Simulation summary

zincblende InN by PBEsol → unit-cell edge length a 4.989 Å; vs expt.: a = 4.98 Å (3C, 298 K)
Sn4As3 in R-3m, neutral arsenic vacancy defect (Vac_As) (site 1 of 2), simulation box of 28 atoms by r²SCAN → average outward breathing displacement of the defect's nearest neighbours -0.098 Å, maximum atomic displacement in the host lattice 0.168 Å
clausthalite (PbSe), (110) slab, 8.8 Å thick film by PBE → ionization energy 4.70 eV
Sn2GeSi in R3m, neutral Sn-on-Ge antisite, 28-atom cell by HSE06 → calculated width of the largest electronic gap close to EF 0.468 eV, calculated energy gap between occupied and unoccupied states 0.468 eV
SbOBr in P4/nmm, nanosheet, 2-layer-thick film by PBE+rVV10L → electron affinity (EA) 5.07 eV
H-LaBO3 in P21/m, (010) surface, 10.3 Å film by HSE06+D3(BJ) → ionization energy 7.50 eV
TiIrO4 in Cmmm, neutral oxygen vacancy defect (Vac_O) (next to 2 Ir and 1 Ti), simulation box of 24 atoms by LDA → near-Fermi-level density of states (DOS, window half-width ≈ 0.4 eV) 0.424 states/eV per atom
InSb, (110) slab, 7.0 Å thick film by PBEsol (remark: doubtful: it includes the strain energy of another functional's geometry) → surface energy 0.47 J/m²
SrTiO3 in P63/mmc, neutral titanium vacancy defect (Vac_Ti) (site 1 of 2), pure-element reservoirs, 30-atom supercell by PBEsol → energy of formation 14.34 eV
WGe2SiO8 in Cmm2, neutral oxygen vacancy defect (Vac_O) (site 3 of 4), simulation box of 24 atoms by PBE → near-Fermi-level density of states (DOS, window half-width ≈ 0.4 eV) 0.238 states/eV per atom
In2Ga3AlSb6 in Pm by SevenNet-0 (machine-learned potential) → arithmetic mean of the Voigt and Reuss shear moduli 13.89 GPa, Hill Young's modulus EH 37.28 GPa, max. Γ phonon freq. (computed cell) 282.4 cm-1, energy of mixing ΔE_mix (reference states: In5AlSb6 and Ga5AlSb6, both in space group Pm) 3.612 meV/atom
HfSnS2Se2 in C2/m, nanosheet, 1L nanosheet by PBE+D3(BJ) → near-Fermi-level density of states (DOS, window half-width ≈ 0.2 eV) 0.156 states/eV per atom
GeSi4C5 in I-4m2, neutral silicon antisite on the germanium site (Si_Ge), pure-element reservoirs, 50-atom supercell by PW91 (remark: doubtful: it includes the strain energy of another functional's geometry) → energy of formation -1.46 eV
W4Mo in R-3m, (0001) surface, 18.2 Å film by PBEsol → mean nearest-neighbour distance 2.644 Å, film thickness (nucleus to nucleus) 16.76 Å, shortest interatomic distance 2.480 Å
α-Si3N4 in P31c, neutral N vacancy (site 2 of 4), 28-atom cell by PBE+D3(BJ) → calculated width of the largest electronic gap close to EF 2.398 eV, calculated energy gap between occupied and unoccupied states 0.000 eV; vs expt.: undoped Si3N4 (P31c): optical gap 5.6 eV (powder, diffuse reflectance edge)
In4Sb3N in P-43m by r²SCAN → formation energy 0.00 eV/atom
In3GaSb2N2 in Pm by PET-OMat-S (machine-learned potential) → volume 23.2 Å³ per atom
Ta3WMo2 in Amm2, (010) surface, 6.4 Å film by EAM (force field) → surface energy 2.52 J/m²
W3MoO12 in P4, F substituting for O (site 6 of 6), 1 in 24 by PBEsol → unit-cell edge length a 5.339 Å, lattice constant c 7.791 Å, ⟨dNN⟩ at the dopant site 2.034 Å, atomic volume change ΔΩ/Ω0 2.623 %
Pb2HfTiO6 in P4/mmm by PBEsol → calculated band gap 2.21 eV
PdAu, thin film exposing the (11-20) face, around 7 Å thick, {110} surface in the parent cubic setting, substitutional Pt on the outermost Pd sites by PBE → mean nearest-neighbour distance 2.743 Å, geometric thickness (center to center of the outermost atoms) 5.755 Å, separation between a replacement atom and the closest atom in the rest of the thin film 2.660 Å
Hf2ZrTiN4 in C2/m, neutral titanium antisite on the zirconium site (Ti_Zr), simulation box of 32 atoms by LDA → near-Fermi-level density of states (DOS, window half-width ≈ 0.4 eV) 0.383 states/eV per atom
AlBAs2 in I212121, substitutional tellurium on the arsenic site (Te_As) (site 1 of 3), substitution level 1/16 by PBEsol → unit-cell edge length a 5.321 Å, b 5.429 Å, lattice constant c 20.02 Å, ⟨d⟩ from the doped site to its 2 NNs 2.333 Å, atomic volume change ΔΩ/Ω0 1.214 %
sillimanite (Al2SiO5) in Pnma, Sn substituting for Al (4-fold site), 1 in 8 by PBEsol → total spin moment ms of the cell 1 μ_B, largest single-site spin moment (m_max) 0.304 μ_B
ZrFe6Si5Ge in P-6m2 by TPSS (remark: not the ground state; doubtful: it includes the strain energy of another functional's geometry) → energy of mixing ΔE_mix (reference states: ZrFe6Ge6 and ZrFe6Si6, both in space group P6/mmm) 6.977 meV/atom
Cs2GeCS in P-6m2, (11-20) slab, 3.6 Å thick film by PET-OMAD-S (machine-learned potential) → surface energy 0.08 J/m²
ZrTi3S6O2 in Amm2 by MACE-MPA-0+D3(BJ) (machine-learned potential) (remark: doubtful: the cell and its end members may not have kept one structure) → energy of mixing ΔE_mix (reference states: ZrTi3O8 and ZrTi3S8, both in space group Cmmm) 62.25 meV/atom
ZrSnTi2Se8, nanosheet by PET-OMAD-S (machine-learned potential) → mixing energy relative to isostructural ZrTiSe4 and SnTiSe4 sheets 16.26 meV/atom
Al3InSb4 in P-43m, neutral interstitial hydrogen atom (H_i), pure-element reservoirs, 32-atom supercell by MACE-MPA-0 (machine-learned potential) → energy of formation 0.89 eV
HfZrSe2Te2 in P3m1, neutral zirconium antisite on the hafnium site (Zr_Hf), pure-element reservoirs, 24-atom supercell by PET-OMat-S (machine-learned potential) (remark: doubtful: it includes the strain energy of another functional's geometry) → energy of formation -0.11 eV
SrBiO2I in Cmcm by r²SCAN → calculated band gap 3.34 eV
Al2NP in P-4m2, (100) slab, 8.9 Å thick film by PBE → ionization energy 4.77 eV